LuNi₂Ga in Fm-3m by r2SCAN -> atomic volume 14 Å³/atom
Zr₅Te₄ in I4/m by r2SCAN -> atomic volume 25 Å³/atom [expt.: volume = 24.74 Å³/atom (293 K, diffraction)]
Y3S2F5 in R-3m by r2SCAN -> atomic volume 18 Å³/atom
tetragonal Zr₂Cu by r2SCAN -> atomic volume 19 Å³/atom [expt.: volume = 19.33 Å³/atom (diffraction)]
HgSb₂O₆ in P-31m by r2SCAN -> atomic volume 13 Å³/atom
BaScGe in P4/nmm by PBE -> atomic volume 30 Å³/atom
LaIrSi₃ in I4mm by r2SCAN -> atomic volume 18 Å³/atom [expt.: volume = 18.04 Å³/atom (diffraction)]
Zr₆Cu₁₆Al₇ in Fm-3m by r2SCAN -> atomic volume 14 Å³/atom
CaPoO₃ in R-3 by r2SCAN -> atomic volume 15 Å³/atom
Ni₃BiSb₂Te in P3m1 by r2SCAN -> atomic volume 20 Å³/atom
LiAsSe2 in Cc by r2SCAN+rVV10 -> atomic volume 22 Å³/atom [expt.: volume = 21.74 Å³/atom (100 K, diffraction)]
WS₂Cl₂ in C2/m by r2SCAN+rVV10 -> atomic volume 23 Å³/atom
NiRhIr₂ in P4/nmm by r2SCAN -> atomic volume 13 Å³/atom
K₂NaTlV₂O₆F₂ in P-3m1 by r2SCAN -> atomic volume 16 Å³/atom
Ce₂N₂Te in I4/mmm by r2SCAN -> atomic volume 20 Å³/atom
Fe₂AsP in P2₁/m by r2SCAN -> atomic volume 13 Å³/atom